Task: estimate the SevenNet-0 (machine-learned potential) result for Ga₃Al₂Sb₅ (Imm2).
Answer: cell volume per atom 30.2 Å^3/atom

Q: What does DFT (PBEsol) give for Si₃N₂O₃ (Cmc2₁)?
A: The mass per unit volume is 3.669 g/cm³, the ⟨dNN⟩ is 1.744 angstrom, the unit-cell parameter a is 3.329 angstrom, the unit-cell parameter b is 9.156 angstrom, the lattice parameter c is 9.519 angstrom and the average first-shell bond length around the Si site is 1.816 angstrom.

Task: estimate the DFT (r2SCAN) result for Rb₂PdAgF₆ (I4/mmm).
Answer: density of states within about 0.2 eV of the Fermi energy 0.359 states/eV per atom

Task: estimate the PET-OMAD-S (machine-learned potential) result for Ag₅As (R32) (+1.6% equibiaxial strain in (0001), other strain components zero).
Answer: energy difference ΔE with respect to the unstrained lattice 6.907 meV atom⁻¹ and direction-averaged in-plane stress σip (positive for tension) 4.334 GPa

Q: What does DFT (PBE) give for ZrTi₂N₃ (P3̄m1)?
A: The density of states within about 0.2 eV of the Fermi energy is 0.375 states/eV per atom, the intraband plasma frequency ωp (isotropic average) is 6.802 eV, the unscreened plasma energy in the basal plane is 6.642 eV, the ωp ∥ c is 7.112 eV, the orientationally averaged ρλ figure of merit is 7.673 10⁻¹⁶ Ω m² and the product of resistivity and electron mean free path in the ab plane is 7.896 10⁻¹⁶ Ω m².

Q: What does DFT (r2SCAN) give for Sn₃N₄ (P31c) (remark: without LO-TO splitting)?
A: The highest-frequency Γ mode without LO–TO splitting is 773 1/cm.

Q: What does DFT (LDA) give for hexagonal FeTe (P63/mmc) (+1% uniaxial strain along [0001]) (remark: doubtful)?
A: The energy difference ΔE with respect to the unstrained lattice is 1.018 meV atom⁻¹ and the uniaxial stress (tension positive) is 1.450 GPa.

Q: What does GW (G₀W₀@PBE) give for KH (Fm3̄m)?
A: The theoretical electronic band gap is 5.95 eV.

Q: What does DFT (PBE) give for K₃NaLi₄S₄ (P4̄3m) (keeping the NaAg₃Li₄S₄ lattice)?
A: The ⟨dNN⟩ is 2.570 angstrom and the average distance from the K site to its 4 nearest neighbors is 2.676 angstrom.

Task: estimate the GFN1-xTB (tight binding) result for WMoS2Se2 (P-6m2) (remark: doubtful: it relaxed to a cell whose proportions differ from the given one's by over 8%).
Answer: hole effective mass mh* harmonically averaged over directions 1.087 m0, GH 33.15 GPa, Hill Young's modulus EH 82.93 GPa, C11 166.2 GPa and C12 30.85 GPa

Task: estimate the DFT (PBEsol) result for InGa₂P₃ (Cm) (+2.25% strain along the [100] axis, no transverse cell relaxation).
Answer: average electron effective mass 0.09 m0

Q: What does SevenNet-0 (machine-learned potential) give for CdZnS2 (Pm)?
A: The cell volume per atom is 23.1 Å^3/atom.

Task: estimate the rev-vdW-DF2 result for Ge₂SbAuTe₅ (P3m1) (-1% biaxial strain parallel to (0001)).
Answer: density of states within about 0.2 eV of the Fermi energy 0.622 states/eV per atom and energy difference ΔE with respect to the unstrained lattice 1.312 meV atom⁻¹

Q: What does PBE+D3(BJ) give for In₄Se₃S (P3m1) (P3m1-type order, 0% pairs of dissimilar atoms)?
A: The ΔEf is -0.51 eV/atom.

Q: What does PBE+D3(BJ) give for SrHBr (P4/nmm)?
A: The static relative permittivity is 9.3.

Q: What does DFT (r2SCAN) give for MgCdHF₃ (Cmcm) (external pressure of 6 GPa)?
A: The theoretical minimum direct band gap is 5.606 eV.

Task: estimate the PBE0@PBE result for HfZrSnSe₆ (P3m1) (+2% biaxial strain parallel to (0001)).
Answer: theoretical electronic band gap 1.61 eV

Task: estimate the SevenNet-0 (machine-learned potential) result for ThIr2Si2 (P4/nmm) (+1.5% biaxial strain in the (001) plane) (remark: without LO-TO splitting).
Answer: highest-frequency Γ mode without LO–TO splitting 379 1/cm

Task: estimate the HSE06@PBE result for Zn₂SeTe (R3m).
Answer: theoretical minimum direct band gap 1.413 eV
Experimentally, ZnSe0.5Te0.5 (alloy, F-43m) has a band gap of 2.3 eV.

Q: What does DFT (PBEsol) give for Zn₄Se₂STe (Pm) (+1.5% biaxial strain parallel to (010))?
A: The cell volume per atom is 23.3 Å^3/atom.

Task: estimate the PBE0 result for InTe (P6₃/mmc) (+1.5% strain along the [112̄0] axis, no transverse cell relaxation).
Answer: theoretical electronic band gap 1.33 eV
Experimentally, InTe (P63/mmc) has a band gap of 2.1 eV (film, 1 layer, scanning tunnelling spectroscopy).

Q: What does DFT (PBE) give for EuCdSTe (R3m)?
A: The average vF is 1.226 10⁵ m/s and the largest local magnetic moment (spin contribution) is 6.733 μB.

Task: estimate the DFT (r2SCAN) result for a sheet of WSnS3Se (remark: doubtful).
Answer: workfunction 6.00 eV

Task: estimate the PET-OMAD-S (machine-learned potential) result for Ta₃Nb₄N₇ (C2/m).
Answer: GH 113.6 GPa, Hill Young's modulus EH 302.5 GPa, Poisson's ratio (Hill) 0.331, speed of sound (longitudinal, polycrystalline) 6.278 km s⁻¹, polycrystalline transverse sound velocity 3.153 km s⁻¹ and Debye temperature from elastic constants 480.7 K